Computed values

| compound | space group | system | functional | result | experiment |
|---|---|---|---|---|---|
| CdTeO3 | Pnma | - | HSE06, on the structure from r2SCAN | high-frequency dielectric constant (HSE06) 4.27 | - |
| BaSnGe3O9 | No. 188 | - | r2SCAN | static dielectric constant κ 8.8 | static permittivity 8.53 (powder, microwave measurement at 14.41 GHz) |
| CaGeF | R-3m | - | r2SCAN | atomic volume 18.3 Å³ per atom | - |
| RaIrB | No. 64 | - | r2SCAN | atomic volume 22.8 Å³ per atom | - |
| NaBeSb | No. 194 | - | r2SCAN | ρ_calc 3.68 g/cm³; E_hull (compound itself excluded from the hull) 3 meV/atom; cohesive energy Ec 2.78 eV/atom | density 3.71 g/cm³ (Ni2In type, directly measured density) |
| NaCuO2 | No. 12 | - | r2SCAN, of the electrons alone, at long wavelengths | n 2.254; birefringence Δn 1.217 | - |
| Na3Li2Ge2S5 | No. 2 | gap: HSE06, wavelength: 589, thickness: 500 | an independent-particle absorption spectrum (r2SCAN, shifted to HSE06's gap) | computed optical absorption edge minus bandgap 0.02 eV; 589 nm refractive index 2.28; birefringence at 589 nm 0.109 | - |
| Y3PbC | Pm-3m | - | r2SCAN | bulk resistivity at room temperature 33.4 μΩ·cm | - |
| LaRuPO | No. 129 | - | r2SCAN | total magnetic moment per atom 0.00 μB/atom | - |
| Li2HgSiO4 | No. 121 | - | r2SCAN | E_f -2.13 eV/atom | - |
| LaCuSn3 | I4mm | - | linear response in PBEsol | electron-phonon coupling parameter λel-ph 0.91 | - |
| InAlWO6 | No. 102 | - | HSE06 | E_f -2.22 eV/atom | - |
| In2SeS | No. 51 | - | r2SCAN+rVV10, averaged at 300 K | average effective mass of holes 0.33 m₀ | - |
| RbAuS | No. 63 | - | vdW-DF-cx | total magnetic moment per atom 0.00 μB/atom | - |
| LuRh3C | No. 221 | - | PBEsol | lowest principal resistivity ρ_min at room temperature (phonon scattering only) 29.58 μΩ·cm; resistivity anisotropy ρ_max/ρ_min 1.00; resistivity of a square wire of width 8 nm at room temperature 233.0 μΩ·cm | - |
| Cs3PtGe4 | No. 59 | - | r2SCAN+rVV10, from the Fermi surface | average plasma frequency 2.82 eV | - |